{"compound": "orthorhombic Mn2CaO4", "space_group": "Fddd, No. 70", "method": "r2SCAN+U", "atomic volume [Å3/atom]": 11.8, "experiment": "Mn2CaO4 (Pbcm): volume = 10.84 Å³/atom (280 K, diffraction)"}
{"compound": "trigonal InGeO3", "space_group": "P-31m, No. 162", "system": "V_O^{0}, O-rich growth conditions", "method": "DFT-r2SCAN", "formation energy [eV]": 4.13}
{"compound": "monoclinic ordered Sc2Te2.5Se0.5", "space_group": "C2/m, No. 12", "method": "r2SCAN+rVV10", "K_0 [GPa]": 42}
{"compound": "monoclinic Hg2BaS3", "space_group": "C2, No. 5", "method": "r2SCAN+rVV10", "magnetization M [μB per atom]": 0.00}
{"compound": "rhombohedral VAlO3", "space_group": "R-3, No. 148", "method": "DFT-HSE06", "E_form [eV per atom]": -2.94}
{"compound": "rhombohedral Ca3TeO6", "space_group": "R3, No. 146", "method": "DFT-HSE06", "theoretical direct band gap [eV]": 5.56, "theoretical band gap including spin-orbit coupling [eV]": 5.26}
{"compound": "rhombohedral GdRbO2", "space_group": "R-3m, No. 166", "method": "an estimate of Ce³⁺'s light (PBEsol ΔSCF and a learned potential's force constants, scaled to measurement)", "estimated Ce³⁺ 5d→4f emission energy [eV]": 2.09}
{"compound": "monoclinic Zn8Ta7O28P", "space_group": "Pm, No. 6", "method": "r2SCANh", "E_form [eV per atom]": -2.47}
{"compound": "Co2Ni9", "space_group": "Cmcm", "system": "(010) surface", "method": "RPBE", "RPBE-calculated hydrogen adsorption energy ΔE_H* [eV]": -0.39, "energy of adsorption of OH (GGA-RPBE) [eV]": -0.18, "E_ads(H) − E_ads(OH) (RPBE) [eV]": -0.21}
{"compound": "B20 CoSi", "space_group": "P2_13, No. 198", "method": "DFT-r2SCAN", "E_form [eV per atom]": -0.47, "experiment": "formation enthalpy = -24 kcal/mol (FeSi type)"}
{"compound": "trigonal Cu3TmI3Cl3", "space_group": "P31m, No. 157", "method": "DFT-HSE06", "remark": "4f levels left out", "theoretical VBM–CBM gap [eV]": 1.52}
{"compound": "monoclinic Bi5SbO20N4(001) surface", "space_group": "P2, No. 3", "method": "r2SCAN+rVV10", "E_vac − E_VBM (semilocal DFT) [eV]": 8.01, "E_vac − E_CBM (semilocal DFT) [eV]": 5.59}
{"compound": "La8PdTa6WO32", "space_group": "P1", "method": "r2SCANh", "magnetization M [μB per atom]": 0.00}
{"compound": "cubic Sb4Si3O12(110) surface", "space_group": "I-43d, No. 220", "method": "r2SCAN+rVV10", "VBM depth below vacuum [eV]": 6.46}
{"compound": "tetragonal ZrBaNaSbO6", "space_group": "P4/nmm, No. 129", "method": "DFT-r2SCAN", "formation energy ΔE_cp relative to the most competing phases [meV/atom]": 6}
{"compound": "triclinic W4SbAs2Se8", "space_group": "P-1, No. 2", "method": "r2SCAN+D4", "volumetric mass density [g/cc]": 7.82, "formation energy ΔE_cp relative to the most competing phases [meV/atom]": 18}
{"compound": "hexagonal GaIr3Zr3Si2", "space_group": "P-62m, No. 189", "method": "DFT-PBEsol", "E_form [eV per atom]": -1.05}
{"compound": "NaCu3Zr2O6", "space_group": "P63/mcm", "method": "DFT-r2SCAN", "atomic volume [Å3/atom]": 13.8}
{"compound": "cubic GaZnCa2", "space_group": "Fm-3m, No. 225", "method": "DFT-r2SCAN", "E_form [eV per atom]": -0.38}
{"compound": "cubic FeMnSb", "space_group": "F-43m, No. 216", "method": "DFT-r2SCAN", "E_form [eV per atom]": 0.01}
{"compound": "monoclinic AlInCd4Mg10Tl2Se16", "space_group": "Pm, No. 6", "system": "V_Cd^{0}", "method": "DFT-r2SCAN", "ΔM_tot per vacancy [μ_B]": 0.00}
{"compound": "orthorhombic AlLi3O3", "space_group": "C222_1, No. 20", "method": "G₀W₀@r2SCAN", "theoretical minimum direct band gap (G0W0+SOC) [eV]": 8.42, "theoretical direct QP gap minus fundamental QP gap (G_0W_0, SOC included) [eV]": 0.12}
{"compound": "tetragonal Al14Sr12O32Te", "space_group": "I-4, No. 82", "system": "Be_Al", "method": "the study of a defect (r2SCAN, against HSE06's band edges, with one trapped carrier's self-interaction removed)", "dopant formation energy at mid-gap [eV]": 0.03}
{"compound": "orthorhombic BeS", "space_group": "Pnma, No. 62", "method": "rev-vdW-DF2", "volumetric mass density [g/cc]": 2.22, "formation energy ΔE_cp relative to the most competing phases [meV/atom]": 125, "experiment": "BeS (ZnS type, F-43m): density = 2.36 g/cm³"}
{"compound": "monoclinic NbLuO4", "space_group": "C2/m, No. 12", "method": "DFT-HSE06", "theoretical direct band gap [eV]": 5.35}
{"compound": "tetragonal AlTlRh2", "space_group": "P4/mmm, No. 123", "method": "DFT-r2SCAN", "atomic volume [Å3/atom]": 15.5}
{"compound": "ScMo3", "space_group": "P4/nmm", "method": "DFT-PBEsol", "E_form [eV per atom]": 0.00}
{"compound": "rhombohedral Os4PoTe7", "space_group": "R3, No. 146", "method": "r2SCAN+rVV10", "magnetization M [μB per atom]": 0.00}
{"compound": "trigonal V4Al2O9", "space_group": "P-3c1, No. 165", "method": "DFT-HSE06", "remark": "the magnetic order is undecided", "maximum on-site magnetic moment [μ_B]": 1.49, "saturation magnetic polarisation J_s [T]": 0.00, "energetic preference for ferromagnetism over the lowest-lying alternative ordering [meV per magnetic atom]": -22}
{"compound": "orthorhombic HfCuRbS3", "space_group": "Cmcm, No. 63", "method": "DFT-r2SCAN", "E_form [eV per atom]": -1.49}
{"compound": "CuTe2", "space_group": "Pa-3", "method": "r2SCAN+D4", "E_form [eV per atom]": -0.01}
{"compound": "orthorhombic Ti15PtO32", "space_group": "Fmmm, No. 69", "method": "DFT-r2SCAN", "shear elastic modulus [GPa]": 115, "Young's modulus [GPa]": 297}